Simulation summary

[DFT (PBE)] trigonal Pb3Ge5 in P3m1: formation energy = 0.23 eV/atom
[DFT (r2SCAN)] tetragonal ordered Hf0.5Ti0.5O2 in I-4m2, (001)-plane biaxial strain: +2.4%: hole mass (harmonic mean over directions) = 2.148 m_e
[DFT (PBE)] rhombohedral ordered GaAs0.5Sb0.5 in R3m, at the lattice parameters of Ga2PSb: computed band gap = 0.00 eV [lab value: unstrained GaAs0.5Sb0.5 (alloy, F-43m): band gap 0.81 eV]
[DFT (PBE)] AlGa5Se6, sheet, biaxial strain ε∥ = -0.75% (remark: doubtful): ionization potential = 5.80 eV
[r²SCAN+D4] rhombohedral ordered Cd0.2Zn0.8S0.6Se0.4 in R3m: volume = 21.7 Å³/atom
[PET-MAD-S 1.6+D3(BJ) (machine-learned potential)] AgBiF4 in R-3m: bulk modulus = 72 GPa
[DFT (PBEsol)] orthorhombic W2Co2CuAl3 in Pmmm: computed band gap = 0.00 eV
[PBE+D3(BJ)] hexagonal WZrS3Te in P-6m2: density of states within about 0.4 eV of the Fermi level = 0.325 states/eV per atom
[DFT (PBE)] zinc blende indium monoarsenide, (001)-plane biaxial strain: -2.4%: volume = 28.9 Å³/atom [lab value: unstrained InAs (F-43m): volume 27.79 Å³/atom (diffraction)]
[PET-OMAD-S (machine-learned potential)] monoclinic ordered NiSi0.25Ge0.75 in Pm, (001)-plane biaxial strain: +2%: energy relative to the unstrained cell = 6.799 meV/atom, mean in-plane stress, positive in tension = 4.111 GPa
[DFT (PBEsol)] trigonal Mg2SiO4 (dimagnesium silicate) in P-3m1: volume = 10.5 Å³/atom [lab value: Mg2SiO4 (Pnma): volume 10.33 Å³/atom (298 K, diffraction)]
[MS2] VGeSi in F222, on the lattice of TiGeSi: computed band gap = 0.00 eV
[DFT (PBE)] B2 ruthenium monoaluminide in Pm-3m, uniaxial strain ∥ [001]: -0.8%: volume = 13.6 Å³/atom [lab value: unstrained RuAl (Pm-3m): volume 13.39 Å³/atom (diffraction)]
[DFT (PBE)] orthorhombic Bi2O3 (bismuth sesquioxide) in Fdd2: volume = 18.6 Å³/atom [lab value: Bi2O3 (P-421c): volume 16.88 Å³/atom (diffraction)]
[DFT (PBEsol)] hexagonal Ni2AsBi in P-6m2, (0001)-plane biaxial strain: -1.5%: volume = 16.3 Å³/atom
[BLYP] cubic rubidium trifluorozincate, under +2.25% shear between [110] and [001]: energy relative to the unstrained cell = 0.873 meV/atom, shear stress = 0.828 GPa